First-principles data

Ba3In2Bi4 intermetallic (space group #12); optB88-vdW; calculated E_gap 0.00 eV
Cs2CuAuBr6 (space group I4/mmm), (100) surface, 7.5 Å film; HSE; calculated E_gap 1.94 eV
CoPtCu intermetallic (space group #99), (110)-oriented surface, d_slab = 3.8 Å; WC; calculated E_gap 0.00 eV
WNi3Zn2 intermetallic (space group #123); r²SCAN+rVV10; calculated E_gap 0.00 eV
MgCd5Te6 (space group Cm), (010) surface, 20.6 Å film; HSE; calculated E_gap 2.05 eV
RuRh2Pt (space group I-4m2), (100) surface, 3.8 Å film; HSE; calculated E_gap 0.00 eV
Ag4Cu2Ni3 (space group Cm); r²SCAN-L; calculated E_gap 0.00 eV
lanthanum palladium manganese germanide (LaPdMnGe2) (space group #119), (100)-oriented surface, d_slab = 6.4 Å; HSE; calculated E_gap 0.00 eV
La6RhSn2 intermetallic (space group #189), (10-10)-oriented surface, d_slab = 7.3 Å; r²SCAN+D3(BJ)-ATM+SOC; calculated E_gap 0.00 eV
Sc2RuIr intermetallic (space group #225); HSE; calculated E_gap 0.00 eV
MoIr5Al4 intermetallic (space group #123); HSE; calculated E_gap 0.00 eV
magnesium zinc selenide (MgZnSe2) (space group #8); HSE; calculated E_gap 2.94 eV
InPbClI2 (space group Cmcm), sheet, 2 layers; N12-SX; calculated E_gap 3.00 eV
ScZr5N6 (space group C2/m), (010) surface, 9.6 Å film; HISS; calculated E_gap 0.00 eV
lithium copper silicide (LiCu2Si) (space group #225), (110)-oriented surface, d_slab = 4.0 Å; HSE12s; calculated E_gap 0.00 eV
Hf2VMo3Si3 (space group Amm2); BEEF-vdW; calculated E_gap 0.00 eV
TaNi4Al5 intermetallic (space group #123), (101)-oriented surface, d_slab = 11.2 Å; GGA-PBEsol; calculated E_gap 0.00 eV
tantalum tungsten boride (TaW2B4) (space group #71), (100)-oriented surface, d_slab = 7.7 Å; GGA-PBEsol; calculated E_gap 0.00 eV
Y3PdCu2 intermetallic (space group #123), (101)-oriented surface, d_slab = 9.8 Å; r²SCAN+SOC; calculated E_gap 0.00 eV
rubidium mercury bismuth bromide (RbHgBiBr6) (space group #149); r²SCAN+SOC; calculated E_gap 2.72 eV
Cd5Se4Te (space group I-4), (100) surface, 9.7 Å film; HSE03; calculated E_gap 1.57 eV [measured: CdSe0.8Te0.2 (alloy, P63mc): band gap 1.56 eV (film, optical absorption)]
Sc5Ru4In (space group P4/mmm), (101) surface, 6.3 Å film; HSE; calculated E_gap 0.00 eV
Pt4Pd3 intermetallic (space group #71), (010)-oriented surface, d_slab = 9.8 Å; HISS; calculated E_gap 0.00 eV
VTe2H (space group #160), atomically thin sheet, 3 layers thick; HISS; calculated E_gap 1.47 eV